First-principles data

## CoFe [Imma], (001) surface, slab thickness = 8.1 Å
MEAM (force field) results
γ_surf: 2.46 J/m²

## Ba2YTaO6 [Fm-3m], (110) surface, 8.9 Å film
PBEsol results
electron affinity χ: 3.00 eV

## Fe₂CoMn [P4/mmm], (110) surface, slab thickness = 5.9 Å
r²SCAN results
average DOS within approximately ±0.2 eV of the Fermi level: 0.754 states/eV per atom
near-EF spin polarization: -43.21 %
largest single-site spin moment (m_max): 3.619 Bohr magnetons

## KNaSe [F-43m], (110) surface, slab thickness = 10.3 Å
r²SCAN results
γ_surf: 0.23 J/m²

## hexagonal-diamond germanium [P6₃/mmc], (0001) surface, 16.7 Å film with H-terminated surfaces
HSE06 results
calculated E_gap: 0.52 eV

## ordered Sn₀.₅Si₀.₅O₂ [I4₁md]
PBEsol results
average volume per atom: 10.0 Å³ per atom

## CoNiSi4 [Pmmn]
PBE results
a: 3.795 angstrom
lattice constant b: 5.388 angstrom
c: 7.624 angstrom

## Nb3VN4 [P-6m2], (11-20) surface, 7.3 Å film
PBEsol results
γ_surf: 2.85 J/m²

## Si₆Sn₃GeC₂ [P3]
PBE results
remark: doubtful: it includes the strain energy of another functional's geometry
mixing enthalpy with respect to P31m Si₂SnGe and P31m Si₂SnC: -49.93 meV/atom

## Hf₂CoCuGe₂ [R3m], (11-20) surface, slab thickness = 8.2 Å
PBEsol results
electron affinity χ: 4.15 eV

## W₂Mo₂S₅Se₃, nanosheet
PBEsol results
remark: doubtful
VBM depth below vacuum: 5.35 eV

## BaNbO₃ [P6₃/mmc], Hᵢ⁰ defect, cell size N_atoms = 30
LDA results
largest host-atom relaxation distance: 0.222 angstrom

## In₂Al₂PAs₃ [Cm], (010) surface, slab thickness = 6.1 Å
LDA results
electron affinity χ: 5.04 eV

## Hf₄AgIn [C2/m], (100) surface, slab thickness = 11.6 Å
PBE results
calculated E_gap: 0.00 eV

## Fe₃NiSi₂ [Amm2]
PBEsol results
average volume per atom: 10.6 Å³ per atom

## Ni₂Cu [P-3m1], Ni_Cu⁰ defect, cell size N_atoms = 27
PBE results
average outward displacement of the defect's nearest neighbors: -0.010 angstrom
largest host-atom relaxation distance: 0.017 angstrom

## fluorite-type CoSi2 [Fm-3m], (111) surface, 15.3 Å film
PBEsol results
E_vac − EF: 5.14 eV
experimental value: CoSi2 (Fm-3m): work function = 4.77 eV (photoemission in ultrahigh vacuum)

## Sr₂RuSnO₆ [I4/m], N_O defect (4-fold site), x_N = 16.7%
TPSS results
remark: not the ground state
average DOS within approximately ±0.4 eV of the Fermi level: 0.203 states/eV per atom
near-EF spin polarization: 9.29 %
cell spin magnetic moment: 2.973 Bohr magnetons
largest single-site spin moment (m_max): 1.711 Bohr magnetons

## copper(II) oxide [P4₂/mmc]
PBE results
average DOS within approximately ±0.2 eV of the Fermi level: 0.553 states/eV per atom
average Fermi velocity: 2.996 10⁵ m/s

## MoSSe [P-1], In_Mo defect (site 1 of 2), site fraction 1/8
PBE+D3(BJ) results
remark: doubtful: the moment doesn't fit the electron count, so bands are partly filled on this k-mesh
calculated max. energy gap near EF: 0.346 eV
calculated gap between the highest occupied and lowest unoccupied levels: 0.000 eV
experimental value: MoSSe (P3m1): optical gap = 1.78 eV (film, 1 layer, 0 K, photoluminescence of the neutral exciton)

## KNaH2 [P4/mmm], (110) surface, 12.8 Å film
rSCAN results
remark: doubtful: it includes the strain energy of another functional's geometry
γ_surf: 0.10 J/m²

## InCu₃O₂ [R-3m], Pb_Cu defect, x_Pb = 16.7%
PW91 results
remark: doubtful
average DOS within approximately ±0.4 eV of the Fermi level: 0.219 states/eV per atom

## Zn3CdS2SeTe [Cm]
PET-MAD-S 1.6 (machine-learned potential) results
E_form: -0.78 eV/atom

## Bi₂InSbS₂Te₄ [Pm], nanosheet, 3 ML
LDA results
calculated Eg^dir: 0.457 eV